First-principles data

Within GGA-PBEsol, B2 MoW is found to have a bulk modulus K of 304 GPa.

Within DFT-LDA, PbCl2 in Fm-3m (lattice parameters set to BaCl2 values) is found to have a harmonic average of the effective mass of holes over crystal directions of 1.709 m_e.

Within SCAN, HgBaO2 in R-3m (biaxial ε_∥ = -1.5%, (0001) plane) is found to have a theoretical energy band gap of 2.87 eV.

In the lab, Cu (Fm-3m) at ambient pressure shows a volume of 11.81 Å³/atom (diffraction). Within GGA-PBE, Cu (at 3 GPa) is found to have a volume per atom of 11.7 Å³/atom.

Measurements on YS (Fm-3m) find a C44 of 30 GPa, a Poisson's ratio of 0.284 (NaCl type, polycrystal), a longitudinal speed of sound of 5.79 km/s (from the elastic constants, on a single crystal) and a transverse speed of sound of 3.18 km/s (from the elastic constants, on a single crystal). Within r²SCAN, rock-salt YS is found to have an elastic stiffness constant C44 of 27.16 GPa, a direction-averaged Drude plasma frequency of 6.887 eV, a ρ_0λ averaged over transport directions of 9.906 10⁻¹⁶ Ω m², a VRH Poisson's ratio of 0.288, a longitudinal sound velocity v_l (polycrystalline) of 5.909 km/s and a polycrystalline transverse sound velocity of 3.223 km/s.

Within GGA-PBEsol, Li3Sb in Fm-3m is found to have a bulk modulus K of 34 GPa.

Cu2CoAl in P4mm was studied in WC, where its net magnetization equals 0.01 μB/atom.

Within PET-OMAD-S (machine-learned potential), MoHfN2 in P-6m2 is found to have a Hill-averaged shear modulus G_H of 121.5 GPa, a VRH Young's modulus of 319.0 GPa, an elastic stiffness constant C11 of 433.7 GPa, an elastic stiffness constant C12 of 196.2 GPa, an elastic stiffness constant C13 of 211.7 GPa and an elastic stiffness constant C33 of 456.2 GPa.

CsKF2 in P4/mmm was studied in GGA-PBEsol, where its volume per atom equals 23.2 Å³/atom.

Within GGA-PBEsol, InAl2N3 in P-3m1 (lattice parameters set to Sc2InN3 values) (remark: without LO-TO splitting) is found to have an ω_max(Γ) of 555 cm^-1.

Within PET-OMAD-S (machine-learned potential), ScAl2Rh in P4/mmm (remark: doubtful: the cell and its end members may not have kept one structure) is found to have a ΔH_mix relative to ScRh3 (Pm-3m) and ScAl3 (Pm-3m) of -154.5 meV/atom.

As measured, unstrained MoB2 (phase not stated) has a Debye temperature of 534 K (calorimetric, low temperature, acoustic modes only convention, low-temperature heat capacity). α-MoB2 (lattice parameters set to NbB2 values) was studied in rev-vdW-DF2, where its Debye temperature from elastic wave velocities equals 676.0 K.